Calculated properties

DFT-PBE gives ordered LiTa0.5Nb0.5O3 (R3) ([11-20]–[0001] shear strain: +2.25%) a mean nearest-neighbour distance of 1.933 Å, a shortest Ta–X distance (X in the first shell) of 1.899 Å and a maximum distance from Ta to its first-shell neighbors of 2.154 Å.
DFT-r2SCAN gives In2O3 (R3m) (remark: without LO-TO splitting) a highest phonon wavenumber at q = 0 (without LO–TO splitting) of 612 cm⁻¹. Experimentally, In2O3 (cubic bixbyite, Ia-3) has a highest zone-centre phonon of 636.2 cm⁻¹ (single crystal, 10 K, Raman spectroscopy).
SevenNet-0 (machine-learned potential) predicts that Nb3AsP2 (Cm) (Cm-type order, 42% pairs of dissimilar atoms) has a formation energy from the elements of -0.84 eV/atom.
revPBE gives WAl2 (Fm-3m) a calculated bandgap of 0.00 eV.
GFN1-xTB (tight binding) gives spinel LiTi2O4 (Fd-3m) a volume per atom of 8.0 Å^3/atom. Experimentally, it has a volume of 10.55 Å³/atom (diffraction).
rev-vdW-DF2 gives WCrO6 (P2_1/m) ((001) biaxial strain, ε = +3%) a conduction-band effective mass of 1.60 m_e.
DFT-PBEsol gives Cs2AgBiBr6 double perovskite a volume per atom of 35.0 Å^3/atom.
DFT-PBE gives ZnSnN2 (F-43m) an energy relative to the R3m ordering of 7.154 meV per atom.
DFT-PBEsol gives ordered Hf0.25Zr0.375Ti0.375N (P2/m) a density of states within about 0.4 eV of the Fermi energy of 0.359 states/eV per atom.
DFT-PBEsol gives ordered Sn0.2Si0.8C (I-4m2) ((100) biaxial strain, ε = +1.5%) a volume per atom of 11.6 Å^3/atom.
PET-MAD-S 1.6 (machine-learned potential) gives AlBNAs (R3m) a lowest optical-branch frequency at the BZ center (negative for an imaginary mode) of 70.24 cm⁻¹.
DFT-r2SCAN predicts that CaMg2Bi2 (P-3m1) ([0001] axis strained uniaxially by -1.5%) has a mean ε_trans of 0.285 %.
B3LYP predicts that Zn3SeTe2 (I-4m2) has a calculated min. direct gap of 2.380 eV.
SevenNet-l3i5+D3(BJ) (machine-learned potential) predicts that PbSnAs2 (R3m) ((0001) biaxial strain, ε = +0.8%) has a volume per atom of 33.6 Å^3/atom.
r2SCAN+D4 gives NaSbBr2Cl2 (Pm) ((100) biaxial strain, ε = +3%) a calculated min. direct gap of 2.332 eV.
r2SCAN+D3(BJ) predicts that ordered W0.5Mo0.5S1.25Se0.75 (P3m1) ((0001) biaxial strain, ε = +2.4%) has an ε_⊥ (normal to the (0001) plane) of -0.963 %.
GW (G₀W₀@PBE) predicts that ScGe2SbTe5 (P3m1) ([11-20] axis strained uniaxially by +1%) (remark: doubtful: the k-points may have missed a band edge, or a crossing of bands) has a calculated bandgap of 0.55 eV.
DFT-PBEsol predicts that Ti2PdPt (Pmm2) has a formation energy from the elements of -0.77 eV/atom.
PBE+D3(BJ) gives fluorite CdF2 a total (electronic + ionic) dielectric constant of 8.8. Experiment gives CdF2 (Fm-3m) a static permittivity of 8.33 (300 K, 100 kHz to 10 MHz).
MACE-MPA-0 (machine-learned potential) predicts that CoAuNi2Ge4 (Pm) has a formation energy from the elements of -0.16 eV/atom.
r2SCAN+D3(BJ)+SOC predicts that ScB5P6 (Amm2) (constrained to the AlB5P6 lattice) has a density of states within about 0.4 eV of the Fermi energy of 0.139 states/eV per atom.
PBE0@PBE gives ordered AlP0.75As0.25 (Cm) ((001) biaxial strain, ε = +2.4%) a calculated min. direct gap of 2.904 eV.
HSEsol predicts that Sc2Sn2O7 (Fd-3m) (under 12 GPa) has a calculated min. direct gap of 4.708 eV.
PBE+D3(BJ) predicts that antifluorite Li2O ((111) biaxial strain, ε = +1%) has an E(ε) − E(0) of 0.964 meV per atom and a mean biaxial stress (tension positive) of 1.994 GPa.
DFT (LDA) gives CrPdOSe (Pm) ([001] axis strained uniaxially by +0.8%) a volume per atom of 13.5 Å^3/atom.
DFT-PBEsol predicts that ScInO3 (R32) ((0001) biaxial strain, ε = +1%) has an ε_⊥ (normal to the (0001) plane) of -1.050 %.
revTPSS gives ordered Sn0.25Ge0.75S0.25Se0.75 (Pm) (under 4 GPa) a calculated bandgap of 0.31 eV.
DFT-PBE predicts that Ga3AlSb2As2 (Cm) has a ⟨d_NN⟩ (Sb site, 4-fold coordination) of 2.650 Å.
PET-OMat-S (machine-learned potential) predicts that Fe2HfO4 (Fd-3m) has a lowest optical-branch frequency at the BZ center (negative for an imaginary mode) of 122.5 cm⁻¹.
DFT-PBE predicts that IrCu3Al8 (C222) ((010) biaxial strain, ε = +1.5%) has a volume per atom of 15.5 Å^3/atom.
DFT-PBE gives PdAu2In3 (Cmmm) (remark: doubtful: it includes the strain energy of another functional's geometry) a formation energy from the elements of -0.19 eV/atom.
DFT-r2SCAN predicts that BeZnO2 (P3m1) ((0001) biaxial strain, ε = +0.75%) has a calculated min. direct gap of 2.706 eV.